DFT results

We ran DFT (PBEsol) on tetragonal BiNb₂Ge₂Sb [P4mm, No. 99] (-1.6% (100) biaxial strain) and found that its atomic volume is 18.9 Å³/atom.
When Hf2CN [R-3m] (+3% biaxial strain in the (11-20) plane, other dimensions held) is calculated with r2SCAN meta-GGA, the avg. NN distance r_NN is 2.315 Å, the minimum first-shell distance around C is 2.307 Å and the maximum distance from C to its first-shell neighbors is 2.331 Å.
We ran DFT (PBEsol) on tetragonal Pb₂TiRuO₆ (lead titanium ruthenium oxide) [I4/m, No. 87] (+1.6% [001] uniaxial strain) and found that its atomic volume is 12.1 Å³/atom.
We ran DFT-LDA on SnPtS4 [P-3m1] (+2.25% biaxial strain in the (0001) plane, other dimensions held) and found that its computed smallest direct gap is 1.112 eV.
When Mn2TeO6 [P42/mnm] (-2% uniaxial strain along [110]) is calculated with MACE-MPA-0 (machine-learned potential), the atomic volume is 11.5 Å³/atom.
We ran DFT (PBE) on monoclinic iron thiophosphate [C2/m, No. 12] (remark: not the ground state) and found that its net spin moment is 0.00 μ_B/atom.
When trigonal CrMoN₂ (chromium molybdenum nitride) [P3m1, No. 156] (-1% [11̄00] uniaxial strain) is calculated with DFT (PBE), the average transverse strain is 0.238 %.
We ran DFT (PBE) on monoclinic copper(II) pyroarsenate [C2, No. 5] (-1% (100) biaxial strain) (remark: not the ground state) and found that its computed band gap is 0.00 eV.
When monoclinic Li₅ZrP₃ (lithium zirconium phosphide) [C2/c, No. 15] is calculated with PET-OMat-S (machine-learned potential), the B_0 is 47 GPa.
We ran r2SCAN meta-GGA on tetragonal Ca₃Cu₂O₄Cl₂ [I4/mmm, No. 139] (-2.4% [001] uniaxial strain) and found that its atomic volume is 14.1 Å³/atom.
When Ni2Sn [P63/mmc] is calculated with PET-OMat-S (machine-learned potential), the elastic stiffness coefficient c44 is 24.44 GPa, the isotropic Poisson ratio (VRH) is 0.380, the longitudinal wave speed c_L in a polycrystal is 4.661 km/s, the aggregate shear-wave velocity V_S is 2.054 km/s and the Debye temperature from elastic wave velocities is 286.5 K.
We ran SevenNet-0 (machine-learned potential) on CuCrTe2 [P-4m2] (-1% uniaxial strain along [100]) and found that its atomic volume is 27.9 Å³/atom.
When wurtzite gallium(III) arsenide [P6₃mc, No. 186] is calculated with DFT (PBEsol), the cell length a is 3.988 Å, the lattice parameter c is 6.574 Å, the ρ_calc is 5.305 g cm⁻³, the avg. NN distance r_NN is 2.447 Å, the minimum first-shell distance around Ga is 2.447 Å and the maximum distance from Ga to its first-shell neighbors is 2.459 Å. In the lab, GaAs (P63mc) shows a = 3.989, c = 6.564 Å (powder). In the lab, GaAs (zincblende, F-43m) shows a density of 5.32 g/cm³ (300 K).
We ran DFT (PBE) on tetragonal YGe₂NbO₈ [I4̄, No. 82] (remark: doubtful) and found that its reciprocal of the direction-averaged inverse hole effective mass is 1.635 m0.
We ran GFN1-xTB (tight binding) on wurtzite beryllium telluride and found that its elastic stiffness coefficient c44 is 49.74 GPa.
When orthorhombic Sn₅Ge (tin germanide) [F222, No. 22] (-3% (001) biaxial strain) is calculated with DFT (PBEsol), the maximum distance from Ge to its first-shell neighbors is 3.021 Å and the out-of-plane strain ε_⊥ for the (001) orientation is 2.643 %.
We ran PW91 on hexagonal ScCdGe (scandium cadmium germanide) [P6₃mc, No. 186] (remark: doubtful: it includes the strain energy of another functional's geometry) and found that its formation enthalpy is -0.33 eV per atom.
We ran DFT (PBE) on trigonal In₄AlBN₆ [P3m1, No. 156] (at a pressure of 12 GPa) and found that its computed smallest direct gap is 0.223 eV.
When tausonite (strontium titanium oxide) (+4.5% (001) biaxial strain) is calculated with HSE06 hybrid DFT, the computed smallest direct gap is 3.516 eV. Experiment gives unstrained SrTiO3 (perovskite, Pm-3m) a smallest direct gap of 3.75 eV (ellipsometry).
We ran MACE-MPA-0 (machine-learned potential) on hexagonal Pt₄GeSn [P6̄m2, No. 187] and found that its atomic volume is 16.6 Å³/atom.
We ran PBE+U on rhombohedral CsMn₂O₃ (cesium manganese oxide) [R3̄m, No. 166] and found that its formation enthalpy is -1.79 eV per atom.
When gray tin (elemental tin) is calculated with GFN1-xTB (tight binding) (remark: without LO-TO splitting), the highest Γ-point phonon frequency is 213 1/cm. In experiments on Sn (diamond cubic (alpha-Sn), Fd-3m), the highest zone-centre phonon is 198 cm⁻¹ (film, 300 K, Raman spectroscopy).
When tetragonal Mo5Si3 [I4/mcm] is calculated with DFT (PBE), the ρ_calc is 8.135 g cm⁻³, the avg. NN distance r_NN is 2.519 Å, the cell length a is 9.675 Å, the lattice parameter c is 4.919 Å and the mean Si-site bond distance (CN = 10) is 2.638 Å. As measured, it has a density of 8.24 g/cm³ (tetragonal) and a = 9.643, c = 4.91 Å (D8m).
We ran r2SCAN meta-GGA on monoclinic Pd₂Ni₆Ge₇Si [Pm, No. 6] (-1% (001) biaxial strain) and found that its computed band gap is 0.00 eV.